2H-GeSi was studied in r2SCAN, where its theoretical density equals 3.93 g/cm^3 and its cohesive energy E_c equals 4.25 eV/atom. A substitutional Pd impurity at the Ag site (Pd_Ag) in LiAgCdAl2S5 [C222] was studied in r²SCAN+rVV10, against HSE06's band edges, where its donor transition level below the conduction band minimum equals 2.62 eV, its acceptor CTL w.r.t. VBM equals 2.12 eV, its min(E_T − E_V, E_C − E_T) for the deepest defect level equals 1.20 eV, its acceptor-related emission peak energy equals 1.37 eV and its classical capture barrier height in the configuration coordinate diagram equals 0.63 eV. Sr16Ti15PoO48 [R-3] was studied in r2SCAN, where its net magnetization equals 0.00 Bohr magnetons per atom. BaYB12 [P4/mmm] was studied in r²SCAN+rVV10, where its elongation of the equilibrium crystal shape equals 1, its Wulff shape flatness equals 1, its weighted surface energy of the Wulff shape equals 2.02 J m⁻², its energy of formation of a 5 nm nanocrystal equals -0.325 eV/atom and its sphericity of the Wulff shape equals 0.89. Within r2SCAN, La2Ir2O7 [Pnnm] is found to have a net magnetization of 0.00 Bohr magnetons per atom. LiCuAl2Te4 [I-4] was studied in r²SCAN+rVV10, where its volume equals 28.1 Å^3/atom. Within RPBE against the same mixture relaxed again, LiYTe5 [Cmcm] (compare: mixture) is found to have a RPBE formation energy with respect to the mixture of competing phases of 26 meV atom⁻¹. HfSnO4 [Pmmm] was studied in r2SCAN, where its bulk modulus K equals 216 GPa. Within HSE06, Mn11ScGe11O33(BO3) [P1] is found to have a volume of 11.9 Å^3/atom. Within r2SCAN, L21 Co2FeGa is found to have an E_form of -0.25 eV/atom. Experiment gives Co2FeGa (Fm-3m) a formation enthalpy of -103 kJ/mol, or -0.267 eV per atom (give or take 0.027, at 298 K, by direct synthesis calorimetry). AgCuMgSiS4 [Pc] was studied in HSE06, where its E_form equals -0.82 eV/atom. Within r2SCAN, Li6AcSb3 [R-3m] is found to have a calculated band gap of 0.59 eV. AgNbO3 [R3c] was studied in PBEsol, where its theoretical density equals 6.87 g/cm^3 and its decomposition energy ΔE_d (compound minus competing phases) equals 38 meV atom⁻¹. In experiments on AgNbO3 (phase not stated), the density is 6.8 g/cm³ (theoretical (X-ray) density). Within rev-vdW-DF2, SrNdGaO4 [Pna21] is found to have a theoretical density of 6.53 g/cm^3 and a decomposition energy ΔE_d (compound minus competing phases) of 20 meV atom⁻¹. BeSi2B2 [P6_3mc] was studied in r2SCAN, where its net magnetization equals 0.00 Bohr magnetons per atom. Within r²SCAN+D4, the (0001) surface of 1T-TaSe2 [P-3m1] is found to have a workfunction of 4.79 eV. When TaSe2 (P63/mmc) is measured, the work function is 5.5 eV (film, 4 layers, in-situ ultraviolet photoemission).